Ba2SiO4 in P21/m, -3.6% biaxial strain in the (100) plane by r2SCAN50 → calculated VBM–CBM gap 9.37 eV
ordered Cd₀.₅Zn₀.₅S₀.₂₅Se₀.₇₅ in R3m, rhombohedral by HSE → calculated VBM–CBM gap 1.62 eV
Bi₂Sc₂Sb₂Te₉ in Cm, monoclinic, pressurized to 2 GPa by HSE06+D3(BJ) → calculated VBM–CBM gap 0.83 eV
Ag₃P₁₁ in Cm, monoclinic by r2SCANh → calculated VBM–CBM gap 1.49 eV
CSe₂ in P4₂/mnm, tetragonal by HSE → calculated VBM–CBM gap 2.91 eV
Ga2S3 in I41md by mBJ → calculated VBM–CBM gap 3.86 eV [measured: Ga2S3 (Cc): band gap = 2.8 eV]
V2ReS6 in Cm, +1.5% uniaxial strain along [010], other dimensions held by HSE06+D3(BJ) → calculated VBM–CBM gap 0.00 eV
C₁₄H₁₆Cl₂N₂O₆ in P-1, triclinic, (100) in-plane biaxial strain of +2.4%, no out-of-plane cell relaxation by DD-r2SCANH → calculated VBM–CBM gap 4.25 eV
FeB-type TiSi, shear strain of +6.75% between the [001] and [010] directions by r²SCAN → calculated VBM–CBM gap 0.00 eV [measured: unstrained TiSi (Pnma): band gap = 0 eV (metallic, no gap)]
AlScMgTe₄ in I-4, tetragonal by rVV10 → calculated VBM–CBM gap 1.23 eV
ordered Ba₀.₅Sr₀.₅Tl₂Se₂ in P2/m, monoclinic, with the lattice vectors of BaSrTl₄S₄ by HSE → calculated VBM–CBM gap 1.63 eV
Bi₂MgO₆ in C2/m, monoclinic by HSE → calculated VBM–CBM gap 1.28 eV [measured: Bi2MgO6 (P42/mnm): optical gap = 1.8 eV (at an unstated temperature, on a degenerate n-type polycrystal)]
InNbP2O8 in C2/m, at 6 GPa by HSE → calculated VBM–CBM gap 1.82 eV
Mo₃NbHf₂ in R-3m, rhombohedral by GW (G0W0 from PBEsol) → calculated VBM–CBM gap 0.00 eV
TeSe3O in P1, -1.5% biaxial strain in the (001) plane by HSE → calculated VBM–CBM gap 1.67 eV
ordered H₃In₀.₅Ga₀.₅NF₃ in Cm, monoclinic, (001) biaxial strain, ε = -1% by GGA-PBEsol → calculated VBM–CBM gap 4.79 eV
GaAlSSe₂ in P4₃, tetragonal by HSE → calculated VBM–CBM gap 3.20 eV
UCs₂O₂Cl₄ in C2/m, monoclinic, (010) biaxial strain, ε = +1.5% by M05 → calculated VBM–CBM gap 5.02 eV
MgSn2HgTe4 in P2/m by HSE → calculated VBM–CBM gap 0.00 eV
thiourea (CH4N2S) in Pnma by HSE06+D3 → calculated VBM–CBM gap 4.61 eV
octahydridosilsesquioxane (Si₂O₃H₂) by GW (G0W0 from PBEsol) → calculated VBM–CBM gap 9.14 eV
Ag₄FeY₅ in P4/mmm, tetragonal by HSE → calculated VBM–CBM gap 0.00 eV
AgIn2LaBi2 in P-3m1, on the lattice of AgLi2LaBi2 by vdW-DF-C09 → calculated VBM–CBM gap 0.00 eV
Mn2Pd5Cu in I4/mmm by GGA-PBEsol → calculated VBM–CBM gap 0.00 eV